First-principles data

We ran r2SCAN+rVV10 on orthorhombic Sr3AlAs3 (space group #64) and found that its volume is 28.4 Å³/atom. Experiment gives it a volume of 28.48 Å³/atom (200 K, diffraction).
We ran r2SCAN on tetragonal Nb4CrSi3 (space group #140) and found that its shear modulus is 113 GPa and its Young's modulus is 283 GPa.
We ran r2SCAN on tetragonal BiAlTeCl4 (space group #82) and found that its energy of formation is -1.32 eV/atom.
We ran AMSET (on r2SCAN's bands) on 1T-zirconium(IV) sulfide (space group #164) and found that its mobility of electrons in the photodiode is 31.1 cm²/(V s) and its mobility of holes in the photodiode is 28.3 cm²/(V s).
We ran r2SCAN+rVV10, averaged at 300 K on orthorhombic SrLu2S4 (space group #62) and found that its mean hole mass is 0.85 mₑ.
We ran r2SCAN on orthorhombic LiIr3 (space group #44) and found that its root-mean-square Fermi velocity is 5.61 10⁵ m/s, its plasma frequency along a is 7.77 eV, its plasma frequency along b is 4.78 eV and its plasma frequency along c is 5.69 eV.
When o-phosphorus(V) oxide is calculated with r2SCAN, the shear modulus is 25 GPa and the Young's modulus is 64 GPa. Experimentally, P2O5 (amorphous) has a shear modulus of 12.1 GPa and a Young's modulus of 31.3 GPa (293 K).
We ran r2SCAN+rVV10 on trigonal Tl2BaTe2 (space group #164) and found that its bulk modulus is 21 GPa.
We ran r2SCAN on a monoclinic ordered AgAlSe0.5S1.5(20-1) slab (space group #5) and found that its surface energy is 0.50 J/m2.
We ran r2SCAN on Sm2Pt3Ga5 (space group Ibam) and found that its spread of the superconducting gap over the Fermi surface in r2SCAN is 77 %, its coherence length without defects in r2SCAN is 177 nm, its London penetration depth without defects in r2SCAN is 96 nm, its product of λ and the phonons' mean square energy is 95.3 meV² and its logarithmic mean energy of the phonons that couple in r2SCAN is 9.3 meV.
We ran Boltzmann equation in PET-MAD, on a structure that the potential relaxed and DFT didn't on SrPbTeO6 (space group P312) (temperature: 300) and found that its mean lattice thermal conductivity at 300 K by the Boltzmann equation in a learned potential is 5.49 W/(m K), its lattice thermal conductivity in its best direction at 300 K by the Boltzmann equation in a learned potential is 6.41 W/(m K), its lattice thermal conductivity in its worst direction at 300 K by the Boltzmann equation in a learned potential is 3.66 W/(m K), its ratio of the best direction's lattice thermal conductivity to the worst's at 300 K by the Boltzmann equation in a learned potential is 1.75, its mean lattice thermal conductivity with one isotope of each element at 300 K by the Boltzmann equation in a learned potential is 5.53 W/(m K) and its mean width of the phonons, as a share of their frequency, at 300 K by the Boltzmann equation in a learned potential is 1.40 %.
When hexagonal indium monosulfide (space group #194) (gap: HSE06, wavelength: 589, thickness: 500) is calculated with r2SCAN with spin-orbit coupling, by independent particles and with the shift to HSE06's gap, the spread of the onset of absorption between polarisations with spin-orbit coupling is 1.31 eV, the absorption coefficient at 589 nm with spin-orbit coupling is 2.09 per μm, the limiting solar efficiency of a film 500 nm thick with spin-orbit coupling is 24.2 % and the electronic permittivity by independent particles with spin-orbit coupling is 6.49.
When tetragonal Ag2ZnGeTe4 (space group #82) is calculated with Boltzmann equation in the hybrid HSE06, the share of the lattice thermal conductivity that is tunnelling between modes at 300 K by the Boltzmann equation in HSE06 is 5.04 %, the ratio of the lattice thermal conductivity in HSE06 at 300 K in the best direction to that in the worst is 1.01, the lattice thermal conductivity in HSE06 at 300 K in the worst direction is 1.61 W/(m K), the mean width of the phonons, as a share of their frequency, in HSE06 at 300 K is 3.4 % and the mean lattice thermal conductivity at 300 K by the Boltzmann equation in HSE06 is 1.62 W/(m K).
When triclinic ordered SrZr0.75Ti0.25O3 (space group #2) is calculated with HSE06, the calculated band gap is 4.26 eV.
We ran r2SCAN+rVV10 on monoclinic Cu2ZnSiTeSe3 (space group #8) and found that its energy of formation is -0.39 eV/atom.
When monoclinic Cu2SiTe3 (space group #9) is calculated with r2SCAN, the lattice thermal conductivity along a at 300 K by the Boltzmann equation in r2SCAN is 6.45 W/(m K), the lattice thermal conductivity along b at 300 K by the Boltzmann equation in r2SCAN is 6.12 W/(m K), the lattice thermal conductivity along c at 300 K by the Boltzmann equation in r2SCAN is 6.30 W/(m K), the free path beyond which half of the heat is carried at 300 K by the Boltzmann equation in r2SCAN is 123.4 nm, the mean lattice thermal conductivity with one isotope of each element at 300 K by the Boltzmann equation in r2SCAN is 6.35 W/(m K) and the share of the heat-carrying phonons' scattering that is by four-phonon collisions at 300 K by the Boltzmann equation in r2SCAN is 11.9 %.